{"compound": "WFe2Al", "space_group": "Fm-3m", "method": "PBEsol", "remark": "not the ground state", "volume [Å³/atom]": 12.2}
{"compound": "rock-salt indium(II) selenide", "method": "PBEsol", "volume [Å³/atom]": 24.5}
{"compound": "titanium monoarsenide (TiAs)", "space_group": "Fm-3m", "method": "PET-OMat-S (machine-learned potential)", "volume [Å³/atom]": 17.5}
{"compound": "CrSe", "space_group": "P63mc", "method": "PBEsol", "volume [Å³/atom]": 23.3, "lab value": "CrSe (P63/mmc): volume = 17.97 Å³/atom (diffraction)"}
{"compound": "NiHg", "space_group": "Pm-3m", "method": "PBEsol", "volume [Å³/atom]": 14.9, "lab value": "NiHg (P4/mmm): volume = 13.99 Å³/atom (diffraction)"}
{"compound": "B2 MnPd", "space_group": "Pm-3m", "method": "PBEsol", "volume [Å³/atom]": 14.2, "lab value": "volume = 15.63 Å³/atom (diffraction)"}
{"compound": "K5NI2", "space_group": "P4/mmm", "method": "PBE", "volume [Å³/atom]": 38.3}
{"compound": "Al4HfZrC5", "space_group": "R3m", "system": "(0001) in-plane biaxial strain of -2.4%", "method": "PET-OMat-S (machine-learned potential)", "volume [Å³/atom]": 11.6}
{"compound": "Ag2CuAl", "space_group": "P3m1", "system": "uniaxial [11-20] strain of -1.6%", "method": "EAM (force field)", "volume [Å³/atom]": 15.8}
{"compound": "FeCo3", "space_group": "P4/mmm", "method": "PBEsol", "volume [Å³/atom]": 10.6}
{"compound": "Sr2MnN2F2", "space_group": "I4/mmm", "system": "at 10 GPa", "method": "PBEsol", "volume [Å³/atom]": 12.7}
{"compound": "filled skutterudite LaRu4P12", "system": "(111) in-plane biaxial strain of -2.4%", "method": "PET-OMAD-S (machine-learned potential)", "volume [Å³/atom]": 14.8}